Simulation summary

DFT (LDA) run on Cd1 Ge1 In2 O5 in P3m1 finished: cell volume per atom = 12.8 A^3/atom
DFT-HSE06 run on Ba2ZnS3 in Pnma, +1.6% biaxial strain in the (001) plane finished: cell volume per atom = 27.4 A^3/atom; vs measured: unstrained Ba2ZnS3 (Pnma): volume = 26.74 Å³/atom (diffraction)
DFT-HSE06 run on K2HgSiTe4 in I-42m, +1.5% uniaxial strain along [001] finished: cell volume per atom = 34.5 A^3/atom
PET-OMAD-S (machine-learned potential) run on Li2HgSiSe4 in Pmn21 finished: cell volume per atom = 23.7 A^3/atom
vdW-DF-C09 run on Bi2 Fe1 O6 Sc1 in R-3 finished: cell volume per atom = 12.8 A^3/atom
r2SCAN+rVV10 run on Re2 Se5 Sn2 Te3 in P3m1, under 2 GPa pressure finished: cell volume per atom = 24.0 A^3/atom
r2SCAN+D3(BJ)+SOC run on Hf1 In5 Ir1 in P4/mmm finished: cell volume per atom = 21.3 A^3/atom
PET-OMat-S (machine-learned potential) run on B2 Hf3 N1 in P-3m1 finished: cell volume per atom = 13.2 A^3/atom
DFT-PBEsol run on As1 Hg1 Sb1 in P4/nmm finished: cell volume per atom = 24.3 A^3/atom
DFT-PBEsol run on Ni3 O4 in Cmmm, biaxially strained by +3% in the (001) plane finished: cell volume per atom = 9.7 A^3/atom
PET-OMAD-S+D3(BJ) (machine-learned potential) run on InAl4P4As in I-4 finished: cell volume per atom = 21.2 A^3/atom
DFT-PBEsol run on O9 Pb1 Si4 in C2 finished: cell volume per atom = 11.1 A^3/atom
DFT-PBEsol run on C4 Cr2 Mo1 Ta1 in Pmm2, +1.5% [010] uniaxial strain finished: cell volume per atom = 9.5 A^3/atom
vdW-DF-C09 run on Ag1 F4 Ni1 in Cmmm finished: cell volume per atom = 12.9 A^3/atom
rev-vdW-DF2 run on S10 V4 Zr1 in P-3m1, biaxially strained by -1% in the (0001) plane finished: cell volume per atom = 17.5 A^3/atom
DFT-PBEsol run on Co7 Fe1 in P-6m2 finished: cell volume per atom = 10.5 A^3/atom
DFT-PBEsol run on PtTe2 in Pa-3 finished: cell volume per atom = 23.8 A^3/atom; vs measured: PtTe2 (P-3m1): volume = 24.43 Å³/atom (diffraction)
rigid-ion Morse (force field) run on O2 Zr1 in Pca21 finished: cell volume per atom = 11.4 A^3/atom; vs measured: volume = 11.28 Å³/atom (diffraction)
DFT-PBEsol run on Mn2Al3Ga3 in C222, +1.2% biaxial strain in the (001) plane finished: cell volume per atom = 14.0 A^3/atom
PET-OMat-S (machine-learned potential) run on Ga2 In2 P1 Sb3 in P3m1 finished: cell volume per atom = 31.0 A^3/atom
DFT-HSE06 run on K2 Na2 Po1 S1 in P4/nmm finished: cell volume per atom = 31.7 A^3/atom
r2SCAN+D3(BJ) run on Cl4 K1 Sb1 in C2/m finished: cell volume per atom = 29.4 A^3/atom
PET-MAD-S 1.6+D3(BJ) (machine-learned potential) run on Ga3 S1 Se2 in P3m1, under 8 GPa pressure finished: cell volume per atom = 20.2 A^3/atom
DFT-r2SCAN run on Al2 N1 O1 in R-3m finished: cell volume per atom = 9.4 A^3/atom